DFT results

At the DFT-LDA level, hexagonal CdTe (4 GPa) shows a computed smallest direct gap of 0.837 eV. Experimentally, CdTe (P63mc) has a band gap of 1.47 eV (film, UV-Vis absorption).

At the HSE06 hybrid DFT level, HfV2Al4 [I4/mmm] (on the lattice of HfV2Ga4) shows a lowest optical phonon at the zone centre (negative if imaginary) of 109.5 cm⁻¹.

At the PET-OMat-S (machine-learned potential) level, ordered Cd0.75Mg0.25S0.5Se0.5 [R3m, no. 160] shows a lowest optical phonon at the zone centre (negative if imaginary) of 31.31 cm⁻¹.

According to EAM (force field), Au2Pt3 [R-3m, no. 166] (strained +3% in shear between [11-20] and [0001]) has a lowest optical phonon at the zone centre (negative if imaginary) of 34.35 cm⁻¹.

According to r2SCAN meta-GGA, ZrTa2Mo6 [P-31m] has a resistivity from phonons at 300 K (in the basal plane) of 8.382 μΩ cm, a resistivity from phonons at 300 K (along c) of 8.074 μΩ cm, an electron-phonon coupling constant λ of 0.335 and an electrons' mean free path at 300 K of 10.90 nm.

At the WC level, Al9Co2Sr [P6/mmm, no. 191] shows a density of states within about 0.4 eV of the Fermi level of 0.205 states/eV per atom.

According to HSE06 hybrid DFT, NbSr2O4 [I4/mmm, no. 139] (under uniaxial strain of -1% in the [110] direction) has a density of states within about 0.2 eV of the Fermi level of 0.287 states/eV per atom, an energy relative to the unstrained cell of 0.526 meV/atom and a uniaxial stress, positive in tension of -1.153 GPa.

At the HSE06 hybrid DFT level, Mg4CuAg [P4/mmm] shows a formation energy of -0.11 eV/atom.

At the optPBE-vdW level, MgP3 [R-3m, no. 166] shows a formation energy of -0.22 eV/atom.

At the HSE06 hybrid DFT level, A15 SnMo3 [Pm-3n, no. 223] ((110)-plane biaxial strain: +0.8%) shows a computed band gap of 0.00 eV.

At the DFT (PBEsol) level, In5Ga2As3Bi4 [R3m, no. 160] shows a density of states within about 0.4 eV of the Fermi level of 0.146 states/eV per atom, a shear modulus (Hill average) of 17.69 GPa, a Young's modulus (Hill average) of 46.71 GPa, an elastic constant C11 of 68.23 GPa, an elastic constant C12 of 31.52 GPa and an elastic constant C13 of 28.03 GPa.

At the r2SCAN meta-GGA level, AlCu2Ti [P63/mmc, no. 194] shows a lattice constant a of 4.107 Å, a lattice constant c of 7.587 Å, a density of 6.050 g/cm³ and a mean distance to the nearest neighbour of 2.482 Å.

At the HSE06 hybrid DFT level, Zn5Sr [P6/mmm, no. 191] shows a volume of 19.1 Å³/atom. When Zn5Sr (Pnma) is measured, the volume is 19.59 Å³/atom (diffraction).

According to rVV10, TaB2F8 [C2/m, no. 12] (using the VB2F8 cell parameters) has a density of states within about 0.4 eV of the Fermi level of 0.683 states/eV per atom.

According to r2SCAN+rVV10, PbSnSi2Se6 [P312, no. 149] has a volume of 27.1 Å³/atom.

At the r2SCAN meta-GGA level, ThLi2GeSe4 [P2/m, no. 10] shows a hole mass (harmonic mean over directions) of 0.344 m_e.

At the rVV10 level, ordered Ti0.25Zr0.75Se0.25Te1.75 [Pm, no. 6] shows a lowest optical phonon at the zone centre (negative if imaginary) of 24.97 cm⁻¹.

At the AM05 level, rock-salt ScS (under uniaxial strain of +3.6% in the [110] direction) shows a density of states within about 0.2 eV of the Fermi level of 0.502 states/eV per atom, a mean Fermi velocity of 7.358 10⁵ m/s, an energy relative to the unstrained cell of 8.022 meV/atom and a uniaxial stress, positive in tension of 4.084 GPa.

According to DFT (PBEsol), paraelectric Al2BaO4 (under uniaxial strain of +1.5% in the [1-100] direction) has a volume of 14.9 Å³/atom. As measured, unstrained Al2BaO4 (P6322) has a volume of 14.82 Å³/atom (diffraction).

According to DFT (PBEsol), Ta2ZrCN2 [I4mm, no. 107] has a shear modulus (Hill average) of 169.0 GPa, a Young's modulus (Hill average) of 425.6 GPa, an elastic constant C11 of 534.5 GPa, an elastic constant C12 of 311.0 GPa, an elastic constant C13 of 106.9 GPa and an elastic constant C33 of 555.2 GPa.

According to HSE06 hybrid DFT, CuZnHgBO4 [I-4] has a largest spin moment on one atom of 0.002 μB.

According to HSE06 hybrid DFT, Ba4N2HBr [R-3m, no. 166] has a computed smallest direct gap of 2.049 eV.

At the DFT (PBEsol) level, ordered Mg0.5Cd0.25Zn0.25Se0.75S0.25 [Cm, no. 8] shows a static dielectric constant of 8.6.

At the r2SCAN meta-GGA level, Pt2MgGa [P4/mmm] (on the lattice of Pt2AgGa) shows a density of states within about 0.2 eV of the Fermi level of 0.232 states/eV per atom, a mean Fermi velocity of 9.278 10⁵ m/s, a Drude plasma energy (mean over directions) of 6.515 eV, a Drude plasma energy (in the basal plane) of 6.249 eV, a Drude plasma energy (along c) of 7.017 eV and a resistivity times mean free path, ρλ (mean over directions) of 13.30 10⁻¹⁶ Ω m².

At the r2SCAN meta-GGA level, NiTiSi4 [R-3m, no. 166] shows a density of states within about 0.2 eV of the Fermi level of 0.325 states/eV per atom, a Drude plasma energy (mean over directions) of 3.255 eV, a resistivity times mean free path, ρλ (mean over directions) of 21.66 10⁻¹⁶ Ω m² and a resistivity times mean free path, ρλ (in the basal plane) of 24.25 10⁻¹⁶ Ω m².

According to rMS-RPBEl, Hf2Bi [I4/mmm] has a density of states within about 0.2 eV of the Fermi level of 0.827 states/eV per atom.

At the HSE06 hybrid DFT level, AgNaSe [P63/mmc, no. 194] shows a computed smallest direct gap of 0.658 eV.

According to r2SCAN meta-GGA, K2TaNbO6 [Imm2] (remark: without LO-TO splitting) has a highest zone-center phonon frequency of 914 cm-1.

At the r2SCAN+D3(BJ)-ATM level, Sr3VAsO8 [R3m] shows a highest zone-centre vibration of the computed cell of 902.4 cm⁻¹.

At the DFT-LDA level, ordered NaSe0.5S0.5 [P63mc, no. 186] shows a formation energy of -0.86 eV/atom.

At the SevenNet-l3i5 (machine-learned potential) level, IrCoGe2 [Pmc21, no. 26] shows a bulk modulus of 152 GPa.

At the MACE-MPA-0 (machine-learned potential) level, Pb2SnSSe2 [P-3m1, no. 164] shows an elastic constant C44 of 33.14 GPa, a Poisson's ratio (Hill average) of 0.301, a longitudinal speed of sound in a polycrystal of 3.251 km/s, a transverse speed of sound in a polycrystal of 1.736 km/s and an elastic Debye temperature of 189.2 K.